First-principles data

Formula, System, Functional, Cell volume per atom [Å³/atom], observed
chalcopyrite silver thioaluminate, biaxially strained by -1% in the (100) plane, DFT (PBEsol), 20.6, unstrained AgAlS2 (I-42d): volume = 20.80 Å³/atom (diffraction)